Calculated properties

[r²SCAN] monoclinic In2NbHf5 (No. 12), substitutional Sn impurity at the In site (SnIn), 1 in 8: unit-cell parameter a = 6.189 angstrom, lattice parameter b = 6.188 angstrom, lattice parameter c = 9.551 angstrom, average distance from the impurity site to the 12 nearest atoms = 3.172 angstrom, relative change in volume per atom = 0.085 %
[r²SCAN] Ru2Al3 (I4/mmm), As substituting for Al (next to 6 Al and 8 Ru), 6.67% As: unit-cell parameter a = 3.070 angstrom, lattice parameter c = 14.35 angstrom, average distance from the impurity site to the 14 nearest atoms = 2.797 angstrom, relative change in volume per atom = 0.040 %
[r²SCAN] hexagonal Cd3Ag3Mg2 (No. 187), substitutional In impurity at the Cd site (InCd), 1 in 9: unit-cell parameter a = 6.108 angstrom, lattice parameter c = 4.757 angstrom, average distance from the impurity site to the 12 nearest atoms = 3.022 angstrom, relative change in volume per atom = 0.754 %
[r²SCAN] cubic stannic sulfide (No. 227): unit-cell parameter a = 10.44 angstrom
[r²SCAN] trigonal TlPbCsCl6 (No. 149): unit-cell parameter a = 7.253 angstrom, lattice parameter c = 7.488 angstrom, density = 3.685 g/cm^3, mean nearest-neighbor separation = 2.746 angstrom, shortest interatomic distance = 2.617 angstrom
[r²SCAN] monoclinic Hf3Si3N8 (No. 5), substitutional Ge impurity at the Si site (GeSi) (site 2 of 2), 1 in 6: unit-cell parameter a = 9.352 angstrom, lattice parameter b = 7.353 angstrom, lattice parameter c = 6.602 angstrom, average distance from the impurity site to the 4 nearest atoms = 1.941 angstrom, relative change in volume per atom = 1.266 %
[PBEsol] cubic SnCo2Mn (No. 225), substitutional Cd impurity at the Sn site (CdSn), 12.5% Cd: unit-cell parameter a = 5.892 angstrom, average distance from the impurity site to the 8 nearest atoms = 2.579 angstrom, relative change in volume per atom = -0.412 %
[PBEsol] monoclinic In6AuPd5 (No. 10): unit-cell parameter a = 4.627 angstrom, lattice parameter b = 6.514 angstrom, lattice parameter c = 7.296 angstrom, density = 11.20 g/cm^3, mean nearest-neighbor separation = 2.792 angstrom, ∠(a, c) of the conventional cell = 107.1 degrees
[r²SCAN] SrV3O7 (Pmmn): unit-cell parameter a = 5.273 angstrom, lattice parameter b = 10.44 angstrom, lattice parameter c = 5.432 angstrom [measured: a = 5.296, b = 10.534, c = 5.301 Å (250 K, diffraction, on the paper's own axes)]
[r²SCAN] orthorhombic Cu11NiPt4 (No. 69), substitutional Au impurity at the Cu site (AuCu) (site 5 of 5), 1 in 22: unit-cell parameter a = 7.425 angstrom, lattice parameter b = 7.334 angstrom, lattice parameter c = 14.84 angstrom, average distance from the impurity site to the 12 nearest atoms = 2.677 angstrom, relative change in volume per atom = 1.621 %
[r²SCAN] trigonal InPtSr (No. 157), substitutional Cd impurity at the In site (CdIn), 1 in 9: unit-cell parameter a = 7.661 angstrom, lattice parameter c = 4.328 angstrom, average distance from the impurity site to the 12 nearest atoms = 3.255 angstrom, relative change in volume per atom = -0.036 %
[r²SCAN] alpha-AuTi, substitutional W impurity at the Au site (WAu), 1 in 16: unit-cell parameter a = 3.349 angstrom, lattice parameter c = 6.018 angstrom, average distance from the impurity site to the 14 nearest atoms = 3.017 angstrom, relative change in volume per atom = 0.279 %